Computed values

Task: estimate the r²SCAN result for Al2EuGe2 (space group P-3m1, No. 164).
Answer: formation energy -0.51 eV/atom

Q: What does r²SCAN give for CuLi2F5 (space group C2/c, No. 15)?
A: The formation energy is -2.41 eV/atom.

Task: estimate the r²SCAN result for CrFeP2 (space group Pmn21).
Answer: formation energy -0.46 eV/atom

Experimentally, Al4CO4 (Cmc21) has a formation enthalpy of -2303 kJ/mol (powder, 298.15 K, vapour pressure measurements).
Q: What does r²SCAN give for Al4CO4 (space group I-4)?
A: The formation energy is -2.44 eV/atom.